Simulation summary

BaSSb2Ti2 in P4/mmm by DFT (LDA) => calculated Eg 0.00 eV
C3Nb2W in P-3m1 by DFT-r2SCAN => calculated Eg 0.00 eV
Mg2VO4 in Fd-3m, spins ferromagnetic by DFT-PBEsol => calculated Eg 0.00 eV
Ag2BrCl in R-3m, biaxially strained by +3% in the (0001) plane by PBE0@PBE => calculated Eg 2.82 eV
Mg2O5Zn3 in Imm2, biaxially strained by +3.6% in the (010) plane by HSE06@PBE => calculated Eg 3.03 eV; vs measured: Zn0.6Mg0.4O (alloy, wurtzite, P63mc): optical gap 4.35 eV (film, 298 K, approximate, excitonic absorption edge, barrier layers, optical transmittance)
Al2GaInN4 in Cm by HSE06@PBE => calculated Eg 3.08 eV
Hf3O8W in P-4m2 by DFT-PBE => calculated Eg 0.00 eV
Ba2O6TiZr in Pmm2, P = 6 GPa by B3LYP => calculated Eg 4.13 eV; vs measured: Ba2O6TiZr (alloy, Pm-3m) at ambient pressure: band gap 3.3 eV (diffuse reflectance)
C (carbon), 2D form, uniaxially strained in-plane by -1%, normal to a shortest lattice vector by LDA (VWN) => calculated Eg 0.00 eV
Ge5Si in P3m1 by DFT-HSE06 => calculated Eg 0.95 eV
Ba4HfO6 in R-3c, +1% biaxial strain in the (0001) plane by DFT-PBE => calculated Eg 3.17 eV
GaIn2PSb2 in I-4m2, uniaxial ε_[001] = +2%, ε⊥ = 0 by PBE0 => calculated Eg 0.86 eV
NiFe in P-6m2, -0.8% uniaxial strain along [1-100] by DFT (LDA) => calculated Eg 0.00 eV
Bi2GaInO6 in P-6m2, fixed Lu2InGaO6 cell by DFT-PBE => calculated Eg 1.25 eV
GeTe (germanium telluride), 2D form, in-plane εxx = εyy = -1% by DFT-r2SCAN => calculated Eg 0.84 eV
β-Y2Si2O7 in C2/m, +0.75% biaxial strain in the (100) plane by HSE06@PBE => calculated Eg 6.68 eV